Calculated properties

We ran HSE06+BSE on tetragonal K₂NaTiOF₅ [#107] and found that its binding energy of the lowest direct exciton is 4.016 eV and its energy of the lowest bright exciton is 4.733 eV.
When trigonal CoMn [#156] (-1.2% equibiaxial strain in (101̄0)) is calculated with CHGNet 0.3.0 (machine-learned potential), the volume is 10.5 Å³/atom.
We ran r2SCAN on hexagonal TaGeSe₂ [#194] and found that its energy of formation is -0.48 eV/atom.
When rhombohedral BaB₂PbO₆ [#148] is calculated with PBEsol, the hole mass (harmonic mean over directions) is 2.661 m_e.
We ran EV93 on triclinic C₁₈H₁₆N₂O₄ [#2] (at 3 GPa) (remark: doubtful) and found that its mean electron mass is 2.94 m_e.
When rhombohedral PtAg [#166] (at 2.5 GPa) is calculated with PBEsol, the density of states within about 0.2 eV of the Fermi level is 0.700 states/eV per atom and the mean Fermi velocity is 5.141 10⁵ m/s.
We ran PET-OMat-S (machine-learned potential) on trigonal MoInO₄ [#164] and found that its lowest optical phonon at the zone centre (negative if imaginary) is 25.08 cm⁻¹.
When Ge5SSe3Te [R3m] (at 8 GPa) is calculated with SevenNet-l3i5 (machine-learned potential), the volume is 20.5 Å³/atom.
When monoclinic C₆H₂Cl₂O₄ [#14] (at 1.5 GPa) is calculated with rVV10, the volume is 11.3 Å³/atom. In the lab, C6H2Cl2O4 (P21/c) at ambient pressure shows a volume of 12.31 Å³/atom (100 K, diffraction).
We ran rVV10 on triclinic C₄H₁₂F₄O₂S₂Sn₂ [#2] (at 3 GPa) and found that its volume is 10.1 Å³/atom. As measured, C4H12F4O2S2Sn2 (P-1) at ambient pressure has a volume of 11.90 Å³/atom (100 K, diffraction).
When tetragonal RuIn₃ [#136] (+0.75% equibiaxial strain in (110)) is calculated with PET-MAD-S 1.6+D3(BJ) (machine-learned potential), the energy relative to the unstrained cell is 1.436 meV/atom and the mean in-plane stress, positive in tension is 1.383 GPa.
We ran PBEsol on NiPtBi2O8 [P2/m] and found that its volume is 12.1 Å³/atom.